DFT results

* HgZnTe2 [P3m1], (11-20) surface, 6.8 Å film: HSEsol E_vac − E_CBM 3.80 eV
* LiNbS3 [R-3], (11-20) surface, 6.1 Å film: DFT-LDA E_vac − E_CBM 5.67 eV
* (11-20)-oriented ordered Hg0.5Zn0.5S0.5Se0.5 surface [P3m1], 8.0-Å-thick slab: GGA-PBEsol E_vac − E_CBM 4.36 eV
* (11-20)-oriented CdS surface [P63/mmc], 11.5-Å-thick slab: GGA-PBE E_vac − E_CBM 4.75 eV [observed: CdS (P63mc): electron affinity = 4.8 eV (single crystal, photoemission)]
* WS2 [P63/mmc], sheet, 3 layers: r²SCAN E_vac − E_CBM 4.05 eV [observed: WS2 (R3m): electron affinity = 3.62 eV (film, 1 layer, inverse photoemission with UPS)]
* (110)-oriented K2NaCl3 surface [I4/mmm], 12.4-Å-thick slab: GGA-PBE E_vac − E_CBM 1.43 eV
* argutite (GeO2), (110) surface, 15.7-Å-thick slab: HSE06@PBE E_vac − E_CBM 6.01 eV
* (110)-oriented zinc-blende ZnS surface [F-43m], 15.4-Å-thick slab: HSE06@PBE E_vac − E_CBM 3.55 eV [observed: electron affinity = 3.8 eV ((110) face, photoemission ionisation energy minus band gap)]
* (100)-oriented ordered ZnS0.4Se0.4Te0.2 surface [Imm2], 4.0-Å-thick slab: GGA-PBEsol E_vac − E_CBM 3.33 eV
* α-cristobalite SiO2 [P41212], (001) surface, 7.0 Å film: HSE06@PBE E_vac − E_CBM 4.07 eV [observed: SiO2 (amorphous): electron affinity = 0.9 eV (298 K)]
* (0001)-oriented α-Rh2O3 surface, 9.2-Å-thick slab: optB88-vdW E_vac − E_CBM 4.79 eV
* (11-20)-oriented ordered PbSe0.2Te0.8 surface [R-3m], 9.0-Å-thick slab: GGA-PBE E_vac − E_CBM 3.69 eV